DFT-r2SCAN run on RbNaIn2Te4 in P4/mcc finished: net spin moment = 0.0 μB/atom
r2SCAN+D4 run on triclinic Si4H11Cl3 in P1 finished: density = 1.34 g/cm3
DFT-HSE06 run on monoclinic LaLu2O3F3 in Cm finished: calculated Eg^dir = 6.34 eV, density = 8.02 g/cm3, E_compound − E_competing phases = 67 meV atom⁻¹
HSEsol run on tetragonal NaGaSiS4 in I-4 finished: heat of formation = -0.9 eV atom⁻¹
DFT-r2SCAN run on tetragonal iron telluride in P42/mmc finished: mean atomic volume = 29 A^3/atom [observed: FeTe (P63/mmc): volume = 17.67 Å³/atom (diffraction)]
DFT-r2SCAN run on monoclinic Li4Zn2Fe3S7 in C2 finished: heat of formation = -0.9 eV atom⁻¹
DFT-r2SCAN run on Ag3AlO4 in P-43n finished: density = 6.70 g/cm3, E_compound − E_competing phases = 128 meV atom⁻¹, atomisation energy per atom = 3.99 eV atom⁻¹, DOS at the Fermi level = 0.46 per eV per atom
PBE+U run on tetragonal manganese(II) oxide in I-4m2 finished: density = 4.25 g/cm3 [observed: MnO (Fm-3m): density = 5.37 g/cm³ (296 K)]
r2SCAN+rVV10 run on tetragonal CsAuI2Br in I4/mmm finished: heat of formation = -0.9 eV atom⁻¹
DFT-r2SCAN run on Fe2VO4 in Fd-3m finished: calculated band gap = 0.0 eV
r2SCAN+rVV10 run on tetragonal BaRhB in P4/nmm finished: net spin moment = 0.0 μB/atom
r2SCAN+U run on tetragonal RbNiO2 in I-42d finished: maximum local magnetic moment = 1.80 μB, saturation magnetisation μ_0M_s = 0.00 T, energy gain of the FM state over the most stable alternative spin configuration = -217 meV per magnetic atom
r2SCAN+rVV10 run on monoclinic LiVO2 in Cm, spin polarisation off finished: density = 4.50 g/cm3, atomisation energy per atom = 5.62 eV atom⁻¹ [observed: LiVO2 (R-3m): density = 4.4 g/cm³]
the learned potential PET-OMATPES, at its own relaxed structure and not DFT's run on triclinic Mg3V4O11 in P-1 finished: MLIP-relaxed volume = 13.06 A^3/atom, MLIP formation energy (MLIP-relaxed structures) = -2.633 eV atom⁻¹, MLIP energy above competing phases (MLIP-relaxed structures) = 115 meV atom⁻¹
DFT-r2SCAN run on Be3(BO3)F3 in Cmc21 finished: mean atomic volume = 13 A^3/atom
r2SCAN+rVV10 run on NaH2BS3O12 in P1 finished: mean atomic volume = 12 A^3/atom
DFT-r2SCAN run on rhombohedral Th2Fe17 in R-3m finished: mean atomic volume = 14 A^3/atom [observed: volume = 13.95 Å³/atom (diffraction)]
DFT-r2SCAN run on cubic Nb3AuH3 in Pm-3n finished: net spin moment = 0.0 μB/atom
DFT-r2SCAN run on orthorhombic ScTi2ZnAl6 in Cmmm finished: shear modulus μ = 82 GPa, elastic modulus = 196 GPa
DFT-HSE06 run on Na2BeSi5O12 in C2 finished: calculated Eg^dir = 7.30 eV
DFT-PBE run on Cs6Pd2Pt in Cmcm finished: heat of formation = 0.1 eV atom⁻¹
DFT-r2SCAN run on cubic Mg2ReH6 in Fm-3m finished: heat of formation = -0.2 eV atom⁻¹
DFT-r2SCAN run on tetragonal SrEuNi4P4 in P4/mmm finished: heat of formation = -0.9 eV atom⁻¹
r2SCAN+U run on rhombohedral NiTcO3 in R3 finished: heat of formation = -1.5 eV atom⁻¹
DFT-r2SCAN run on Li3La3Ir2O12 in P1 finished: density = 7.02 g/cm3, E_compound − E_competing phases = 3 meV atom⁻¹, atomisation energy per atom = 5.51 eV atom⁻¹
DFT-r2SCAN run on orthorhombic CsMg2F5 in Imma finished: heat of formation = -3.5 eV atom⁻¹
DFT-r2SCAN run on Y2Co3Al in R32 finished: heat of formation = -0.2 eV atom⁻¹
r2SCAN+rVV10 run on monoclinic NdC4SeBr in Pm finished: mean atomic volume = 19 A^3/atom
HSE06+D3 run on rhombohedral Na3Cd2Cl7 in R-3m finished: heat of formation = -1.6 eV atom⁻¹
r2SCAN+U run on monoclinic V2IBr5 in Cm finished: heat of formation = -1.0 eV atom⁻¹
DFT-PBE run on orthorhombic magnesium ditelluride in Pnnm finished: density = 5.00 g/cm3, E_compound − E_competing phases = 44 meV atom⁻¹, atomisation energy per atom = 2.65 eV atom⁻¹
DFT-r2SCAN run on CaMgPN3 in Cc finished: bulk modulus = 146 GPa